Simulation summary

According to r2SCAN, TaC (P63/mmc, hexagonal) has a spin polarization P of the electric current (P < 0 for minority spin) of 0.00 %, a smallest principal plasma frequency of 3.02 eV, a highest Drude plasma frequency along any direction of 3.12 eV, a resistivity–MFP product of 26.6 10⁻¹⁶ Ω m², a ρλ along the best axis of 25.6 10⁻¹⁶ Ω m² and a (ρλ)_max (worst axis) of 27.1 10⁻¹⁶ Ω m². According to r2SCAN, RhBO3 (R-3c) has a computed E_gap of 1.58 eV. According to HSE06, Ba3SiO (R-3c, rhombohedral) has a computed smallest direct gap of 0.44 eV and a computed energy gap including spin-orbit interaction of 0.43 eV. Experimentally, Ba3SiO (orthorhombic inverse perovskite, Pnma) has a band gap of 0.62 eV (ceramic, 300 K, diffuse reflectance). According to r2SCAN, SrRh2Bi2 (P4/nmm, tetragonal) has an average volume per atom of 24.1 Å³/atom. At the r2SCAN level, a (01-18)-oriented Mg3B4O surface (R-3m, rhombohedral) shows a WF of 2.99 eV. At the Boltzmann equation in r²SCAN, with As's mass set to 16 level, chalcopyrite CdSnAs2 (temperature: 300, mass of: As, mass: 16.0) (remark: without scattering by electrons) shows an orientation-averaged phonon thermal conductivity at 300 K from the Boltzmann transport equation using r²SCAN and a modified mass for one element of 11.12 W/mK, a largest eigenvalue of κ_lat (r2SCAN, phonon BTE, T = 300 K, one element's mass altered) of 11.14 W/mK, a minimum over directions of the lattice thermal conductivity κl at 300 K from r2SCAN Boltzmann transport with mass substitution on one element of 11.11 W/mK, a r2SCAN-BTE phonon thermal conductivity anisotropy factor (highest/lowest direction) at 300 K after changing the atomic mass of one element of 1.00, a κ_lat (avg., isotopically pure, 300 K, r2SCAN-BTE, mass of one element modified) of 11.60 W/mK and a lattice thermal conductivity along the a axis at 300 K from the Boltzmann transport equation in r2SCAN with the atomic mass of one element changed of 11.11 W/mK. At the perturbation theory (r²SCAN) level, Mg5Bi2Sb8 (I4122, tetragonal) (temperature: 900, bands: hse06, carriers: electrons, doping: 19) shows an ion-clamped dielectric constant passed to AMSET of 15.1. According to r²SCAN+U, CsCrVO3F3 (Pnma, orthorhombic) has a formation enthalpy of -2.76 eV per atom. According to r2SCAN, PdGa3 (P42/mnm, tetragonal) has a principal plasma energy ratio ħω_p,mid/ħω_p,max of 0.90, a solar absorptance of a flat surface of 31 %, a visible light transmittance of a film 10 nm thick of 16 %, a −Re(ε)/Im(ε) at a wavelength of 532 nm of 0.44, a reflectance at 532 nm of 66 % and a reflectance difference between polarizations at 532 nm of 12 points. According to r²SCAN+U, AlTi(BO3)2 (P2/c, monoclinic) has a B0 of 206 GPa. At the r2SCAN level, SrCu9Zn4 (I4/mcm, tetragonal) shows a resistivity ρ at 300 K of 10.8 μΩ cm. According to r2SCAN, Li5SbO5 (C2/m, monoclinic) has a crystal density of 3.69 g/cm³, a formation energy ΔEcp relative to the most competing phases of -17 meV/atom and an atomization energy per atom of 4.28 eV per atom.